Calculated properties

According to PBE+D3, Ga2SnGeS6 (Fdd2) (remark: D3 may have made this false; it relaxed far from the starting structure) has a heat of formation of -0.5 eV atom⁻¹.

According to AM05, rock-salt SnTe (Fm-3m) has a C33 of 132 GPa, a C44 of 17.2 GPa and a C66 of 17.2 GPa. When it is measured, the C44 is 11.72 GPa (298 K).

At the B3LYP level, magnesium silicide (Mg2Si) (Fm-3m, no. 225) shows a calculated bandgap energy of 1.3 eV. In experiments on it, the band gap is 0.77 eV (antifluorite, 0 K, indirect).

At the optB88-vdW level, LaRu4P12 (Im-3) shows a V/N of 16 Å³ per atom.

According to r2SCAN+rVV10, scacchite (manganese chloride) (R-3m, no. 166) has a cohesive energy of 3.70 eV atom⁻¹. As measured, MnCl2 (R-3m) has a cohesive energy of 240.4 kcal/mol.

According to vdW-DF-cx, paraelectric antimony sulfoiodide has a calculated minimum direct band gap of 1.57 eV. Experimentally, SbSI (Pnma) has a smallest direct gap of 1.88 eV (paraelectric, along c, 298 K, E parallel to c, absorption edge).

At the LAK level, Bi2Fe4O9 (Pbam) shows a heat of formation of -1.7 eV atom⁻¹.

According to G₀W₀@r2SCAN, minium (lead(II,IV) oxide) (at the r²SCAN equilibrium geometry) has a calculated bandgap energy of 2.5 eV. Experimentally, it has a band gap of 2.14 eV (red lead).

According to r2SCAN0, monoclinic TaNi3 has a length of lattice vector a of 4.404 Å, a lattice parameter b of 5.226 Å, a unit cell dimension c of 8.574 Å and an angle β between lattice vectors a and c of 99.37 deg. Experiment gives it a = 4.532, b = 5.125, c = 8.632 Å (quoted cell, on the paper's own axes).

At the BLYP level, triclinic silver dimolybdate (remark: it relaxed far from the starting structure) shows an εs of 15. As measured, it has a static permittivity of 13.3 (ceramic, microwave, sintered at 460 C).

At the r2SCAN+rVV10 level, B2 LuIr (Pm-3m, no. 221) shows a net magnetic moment μ of 0.0 μ_B/atom.

At the LDA level, diiron arsenide (Fe2As) (P4/nmm, no. 129) shows a length of lattice vector a of 3.510 Å and a unit cell dimension c of 5.712 Å. As measured, Fe2As (P4/nmm) has a = 3.634, c = 5.985 Å (Cu2Sb type).

According to BLYP, Th7Rh3 (P63mc, no. 186) has a V/N of 29 Å³ per atom. In experiments on Th7Rh3 (P63mc), the volume is 27.40 Å³/atom (diffraction).

According to PBE, antifluorite lithium telluride has a V/N of 23 Å³ per atom. Measurements on it find a volume of 22.93 Å³/atom (diffraction).

According to LAK, ScCl3 (R-3) has a V/N of 26 Å³ per atom. As measured, ScCl3 (R-3) has a volume of 26.11 Å³/atom (293 K, diffraction).

According to vdW-DF3-opt2, CaZn2 (Imma, no. 74) has a bulk modulus of 48 GPa.

According to HSE06, scheelite LLF has an aggregate shear modulus of 37.2 GPa, an effective isotropic Young modulus Y of 97.8 GPa, an isotropic transverse contraction ratio of 0.315, a C11 of 134 GPa, a C12 of 54.9 GPa and a C13 of 63.1 GPa.

According to RPBE, chromium gallium carbide (Cr2GaC) (P63/mmc, no. 194) has an aggregate shear modulus of 106 GPa, an effective isotropic Young modulus Y of 258 GPa, an isotropic transverse contraction ratio of 0.212, a C11 of 284 GPa, a C12 of 66.3 GPa and a C13 of 89.1 GPa.

According to revTPSS, åkermanite (dicalcium magnesium disilicate) has a C33 of 150 GPa, a C44 of 25.8 GPa and a C66 of 58.8 GPa. Experimentally, Ca2MgSi2O7 (P-421m) has a C33 of 151 GPa (295 K, piezoelectric resonance), a C44 of 30 GPa (295 K, piezoelectric resonance) and a C66 of 54 GPa (295 K, piezoelectric resonance).

At the optB86b-vdW level, ferroelectric lithium tantalate (R3c, no. 161) shows a compressional wave velocity vp of 5.81 km/s, a transverse acoustic velocity of 3.47 km/s and a Debye characteristic temperature of 520 K. Experiment gives LiTaO3 (R3c) a longitudinal speed of sound of 6.19 km/s (acoustic velocity for backward Brillouin scattering), a transverse speed of sound of 3.6 km/s and a Debye temperature of 452 K (diffraction, tantalum-rich crystal, X-ray Debye-Waller factor).

At the BEEF-vdW level, 1T-PtS2 (P-3m1) shows a V/N of 22 Å³ per atom. When it is measured, the volume is 18.26 Å³/atom (diffraction).

According to r2SCAN+rVV10, CsBiGeS4 (P21/c, no. 14) has a V/N of 28 Å³ per atom. In the lab, it shows a volume of 28.72 Å³/atom (153 K, diffraction).

According to r2SCAN+D4, cesium thiocyanate (CsSCN) (Pnma, no. 62) has a length of lattice vector a of 7.986 Å, a lattice parameter b of 6.252 Å and a unit cell dimension c of 8.382 Å. Experiment gives it a = 7.978, b = 6.332, c = 8.332 Å (diffraction, on the paper's own axes).

According to vdW-DF2, rubidium tetrachlorocuprate (Rb2CuCl4) (Cmce, no. 64) has an aggregate shear modulus of 7.44 GPa, an effective isotropic Young modulus Y of 19.6 GPa, an isotropic transverse contraction ratio of 0.318, a C11 of 41.1 GPa, a C12 of 12.9 GPa and a C13 of 13.0 GPa.

According to r2SCAN, CsCuZrS3 (Cmcm, no. 63) has a length of lattice vector a of 3.786 Å, a lattice parameter b of 15.514 Å and a unit cell dimension c of 9.860 Å. In experiments on CsCuZrS3 (Cmcm), a = 3.781 Å (single crystal, 293 K, single-crystal X-ray diffraction, on the paper's own axes).

At the PBEsol level, hafnium germanate (HfGeO4) (I41/a, no. 88) shows a V/N of 10 Å³ per atom. As measured, it has a volume of 10.34 Å³/atom (diffraction).

At the PBE level, alpha-calcium shows a compressional wave velocity vp of 4.20 km/s, a transverse acoustic velocity of 2.26 km/s and a Debye characteristic temperature of 210 K. In the lab, it shows a longitudinal speed of sound of 4180 m/s, or 4.18 km/s (fcc (A1), 348 K), a transverse speed of sound of 2210 m/s (fcc (A1), 348 K) and a Debye temperature of 230 K (fcc).

At the optB86b-vdW level, cementite (Fe3C) (Pnma) shows a bulk modulus of 219 GPa. Experiment gives Fe3C (Pnma) a bulk modulus of 168 GPa (cementite, powder, 298 K, XRD compression).

According to r2SCAN, MgCr2O4 (Fd-3m) has a calculated bandgap energy of 2.8 eV. As measured, MgCr2O4 (Fd-3m) has a band gap of 3.47 eV (nanostructure, UV-vis absorbance).

According to vdW-DF-cx, NaLuS2 (R-3m) has a heat of formation of -1.9 eV atom⁻¹.

At the PET-MAD (a learned potential that was trained on r2SCAN), at its own relaxed structure and not DFT's level, Hf3Ge2 (P4/mbm, no. 127) shows a heat of formation of -0.8 eV atom⁻¹.

According to HSEsol, scheelite SrWO4 (I41/a) has a calculated bandgap energy of 6.2 eV.